DFT results

CdZnSeTe (P3m1), -1.5% (0001) biaxial strain by LDA => atomic volume 27.2 Å^3/atom
Ta-Cu-Ni compound Ta4CuNi2 (Cmmm) by PBEsol => atomic volume 14.5 Å^3/atom
Hf-Pd-Ag compound Hf2PdAg (Fm-3m) by r2SCAN+rVV10 => atomic volume 18.6 Å^3/atom
barium osmium oxide Ba2OsO6 (P-3m1) by MS0 => atomic volume 14.4 Å^3/atom
HfNbP (P-62m) by revTPSS => atomic volume 16.5 Å^3/atom
Sn7Ge4Si (P3m1), +2.4% (0001) biaxial strain by PBEsol => atomic volume 30.4 Å^3/atom
VP (Pnma) by PBEsol => atomic volume 12.9 Å^3/atom [measured: VP (P63/mmc): volume = 13.62 Å³/atom (diffraction)]
η-AuSn4 (Ccce), +0.8% biaxial strain in the (010) plane by AM05 => atomic volume 25.5 Å^3/atom [measured: unstrained AuSn4 (Aea2): volume = 24.84 Å³/atom (diffraction)]
Hg2BC2 (I4/mmm) by HSE12 => atomic volume 13.8 Å^3/atom
In2Ga3As2Sb3 (R3m) by r²SCAN => atomic volume 28.8 Å^3/atom
hafnium niobium nitride Hf2NbN2 (R3m) by r²SCAN => atomic volume 13.4 Å^3/atom
In5P4Sb (Imm2) by OFR2 => atomic volume 27.1 Å^3/atom
silicon(IV) oxide (SiO2) (P1) by MACE-MPA-0 (machine-learned potential) => atomic volume 17.5 Å^3/atom [measured: volume = 14.74 Å³/atom (diffraction)]
gallium aluminum phosphide GaAl2P3 (I-4m2), +1.2% [001] uniaxial strain by MACE-MPA-0+D3(BJ) (machine-learned potential) => atomic volume 20.3 Å^3/atom
beryllium dihydride (BeH2) (I-42d) by optPBE-vdW => atomic volume 8.4 Å^3/atom [measured: BeH2 (Ibam): volume = 8.09 Å³/atom (diffraction)]
K2ScSbTe3S (Pm), -2.4% [001] uniaxial strain by r²SCAN => atomic volume 31.7 Å^3/atom
Ir-Pd-Pt compound Ir8PdPt (P4/m) by r²SCAN => atomic volume 14.4 Å^3/atom
titanium chromium hydride Ti2CrH2 (I4/mmm) by r2SCAN+rVV10 => atomic volume 9.8 Å^3/atom
Ca-Y-Cd-Ag compound CaYCdAg (F-43m) by HSE06 => atomic volume 26.0 Å^3/atom
BePb4SSe4 (R3m) by r²SCAN => atomic volume 32.3 Å^3/atom
strontium palladium hydride SrPdH6 (R-3m) by PET-MAD-S 1.6 (machine-learned potential) => atomic volume 10.4 Å^3/atom
Cd3ZnSe2Te2 (R3m) by Stillinger-Weber (force field) => atomic volume 29.3 Å^3/atom
SrCd2C3N6 (C2/m) by LDA => atomic volume 13.5 Å^3/atom
CsInZrF6 (C2) by optB88-vdW (remark: doubtful: it relaxed to a cell whose proportions differ from the given one's by over 8%) => atomic volume 22.9 Å^3/atom
magnesium cadmium telluride MgCd5Te6 (P3m1) by PET-OMAD-S+D3(BJ) (machine-learned potential) => atomic volume 32.8 Å^3/atom
indium aluminum phosphide InAl5P6 (R3) by r²SCAN => atomic volume 21.3 Å^3/atom
Zr6CN5 (P-3m1) by mBEEF => atomic volume 12.1 Å^3/atom
Ru-Ir compound RuIr5 (Cmmm), +1% (001) biaxial strain by SevenNet-l3i5 (machine-learned potential) => atomic volume 14.5 Å^3/atom
Ag-Zn-In-Ga compound Ag4Zn2InGa (Cmmm), +1.5% [001] uniaxial strain by PBEsol => atomic volume 16.6 Å^3/atom
MoGeO2 (C2/m), -3% (010) biaxial strain by HSE06 => atomic volume 11.2 Å^3/atom
W-Zn-Cd-Mg compound W3Zn2CdMg6 (Fmmm) by PET-OMAD-S (machine-learned potential) => atomic volume 16.9 Å^3/atom
La-Y-In compound LaY2In (P4/mmm) by r²SCAN => atomic volume 31.0 Å^3/atom